Computed values

rock-salt hafnium nitride (Fm-3m, cubic) was studied in PBE, where its mean atomic volume equals 11.7 A^3/atom. In experiments on HfN (Fm-3m), the volume is 11.53 Å³/atom (diffraction).
SnGeSi₂O₈ (Imm2, orthorhombic) ((010) in-plane biaxial strain of -2%) was studied in PBEsol, where its mean atomic volume equals 9.0 A^3/atom.